DFT results

crystal, symmetry, case, method, computed Eg^dir [eV], experimental value
LiGaSiO₄, C222₁, -, DFT-HSE06, 6.13, -
lead nickel fluoride PbNiF₆, R-3, -, r2SCAN+U, 2.29, -
NaInGe2O6, C2/c, -, DFT-HSE06, 4.58, -
Rb₃As₂Br₉, P-3m1, -, DFT-HSE06, 2.45, -
Cs2NaTlH6, Fm-3m, -, DFT-HSE06, 1.49, -
NaFeSe2, I-42d, -, r2SCAN+rVV10, 1.37, -
Sb₂SeS₂, P2₁, -, r2SCAN+rVV10, 1.41, "Sb2SeS2 (alloy, Pnma): band gap 1.42 eV (film, optical transmission)"
K₂SrP₄O₁₂, I-4, -, DFT-PBE, 5.63, -
Cs₂CaMgBi₂ intermetallic, Pccm, -, DFT-HSE06, 1.52, -
Bi2HgO2S2, C2/m, -, DFT-HSE06, 3.20, -
CaTa2O6, P-31m, no spin, DFT-PBE, 4.23, -
Cs2PoCl6, P-3m1, -, r2SCAN+rVV10, 3.67, -